{"compound": "monoclinic KHS (potassium hydrosulfide)", "space_group": "P2_1/m", "system": "+1.2% biaxial strain in the (001) plane", "method": "HSE06+BSE", "refractive index at 589 nm with excitons": 1.946}
{"compound": "monoclinic VTaNbC3", "space_group": "C2", "method": "HSE12s", "volume [Å³/atom]": 10}
{"compound": "rhombohedral Y2Sc3AgSe8", "space_group": "R3m", "method": "GGA-PBEsol", "hole mass (harmonic mean over directions) [m_e]": 0.641, "shear modulus (Hill average) [GPa]": 12.95, "Young's modulus (Hill average) [GPa]": 36.27, "elastic constant C11 [GPa]": 78.98, "elastic constant C12 [GPa]": 48.03}
{"compound": "orthorhombic N3Cl (chlorine azide)", "space_group": "Cmc2_1", "system": "at 8 GPa", "method": "rVV10", "lowest optical phonon at the zone centre (negative if imaginary) [cm⁻¹]": 102.4}
{"compound": "Pd2In3", "space_group": "P-3m1", "system": "-2.4% biaxial strain in the (0001) plane, other dimensions held", "method": "r²SCAN", "lowest optical phonon at the zone centre (negative if imaginary) [cm⁻¹]": 99.20}
{"compound": "tetragonal Ta2NbPd", "space_group": "P4/mmm", "method": "GGA-PBEsol", "bulk modulus [GPa]": 214}
{"compound": "orthorhombic PbTi2O5", "space_group": "Pmmn", "system": "on the lattice of CaTi2O5", "method": "BEEF-vdW", "calculated smallest direct gap [eV]": 2.372}
{"compound": "TeO3", "space_group": "R-3c", "system": "+2.4% biaxial strain in the (0001) plane, other dimensions held", "method": "r²SCAN", "mean distance to the nearest neighbour [Å]": 1.923, "shortest distance from Te to its first shell of neighbours [Å]": 1.923, "longest distance from Te to its first shell of neighbours [Å]": 1.923}
{"compound": "monoclinic Sc6In3PN2", "space_group": "C2/m", "method": "optB86b-vdW", "remark": "doubtful: it includes the strain energy of another functional's geometry", "formation energy [eV/atom]": -1.2}
{"compound": "orthorhombic Nb5Mn", "space_group": "Cmmm", "method": "r²SCAN", "volume [Å³/atom]": 17}
{"compound": "calcite calcium carbonate", "method": "DFT-LDA", "volume [Å³/atom]": 12, "expt.": "volume = 12.24 Å³/atom (diffraction)"}
{"compound": "cubic Ni7Zn", "space_group": "Fm-3m", "method": "optB88-vdW", "volume [Å³/atom]": 11}
{"compound": "tetragonal WRh2Al", "space_group": "P4/mmm", "method": "DFT-LDA", "density of states within about 0.2 eV of the Fermi level [states/eV per atom]": 0.297, "mean Fermi velocity [10⁵ m/s]": 6.192}
{"compound": "rhombohedral ScCd3AlO6", "space_group": "R3m", "system": "on the lattice of ScZn3AlO6", "method": "r²SCAN", "remark": "without LO-TO splitting", "highest zone-center phonon frequency [cm-1]": 940}
{"compound": "cubic MgRuIrGa", "space_group": "F-43m", "method": "GGA-PBEsol", "bulk modulus [GPa]": 194}
{"compound": "monoclinic ordered Ga0.75Al0.25Sb0.25P0.75", "space_group": "Pm", "method": "GFN1-xTB (tight binding)", "volume [Å³/atom]": 23}